DFT results

With BEEF-vdW, we obtain for SrMgPtGe2 (I-4m2) a density of states within about 0.2 eV of the Fermi level of 0.356 states/eV per atom, a shear modulus (Hill average) of 38.41 GPa, a Young's modulus (Hill average) of 96.09 GPa, an elastic constant C11 of 112.1 GPa, an elastic constant C12 of 28.57 GPa and an elastic constant C13 of 44.41 GPa.
With DFT (PBEsol), we obtain for the zinc lead oxide Zn2PbO4 (Fd-3m) a volume of 12.1 Å³ per atom.
Calculations on 2H-CuAlO2 (P63/mmc) (at 4 GPa) with HSE06 hybrid DFT yield a calculated band gap of 3.62 eV.
Calculations on CSiTi2 (P6_3/mmc) with r2SCAN meta-GGA yield a resistivity from phonons at 300 K (in the basal plane) of 17.02 μΩ cm, a resistivity from phonons at 300 K (along c) of 18.77 μΩ cm, an electron-phonon coupling constant λ of 0.370 and an electrons' mean free path at 300 K of 7.800 nm.
With DFT (PBEsol), we obtain for ferrous oxide (P4_2/mmc) (using the CuO cell parameters) (remark: without LO-TO splitting) a highest zone-center phonon frequency of 557 cm⁻¹. As measured, unstrained FeO (rock salt, Fm-3m) has a highest zone-centre phonon of 320 cm⁻¹ (inelastic neutron scattering).
Calculations on GeMgS4Zn (I-4) (uniaxial strain ε = -2.4% along [110]) with r2SCAN+SOC yield an energy relative to the unstrained cell of 2.784 meV/atom and a uniaxial stress, positive in tension of -1.726 GPa.
Calculations on CdSiP2 (I-42d) with DFT (PBEsol) yield a lowest optical phonon at the zone centre (negative if imaginary) of 63.93 cm⁻¹.
Calculations on AgLiZnTe2 (P3m1) (on the lattice of NaLiZnTe2) with CAM-B3LYP yield a calculated smallest direct gap of 3.883 eV.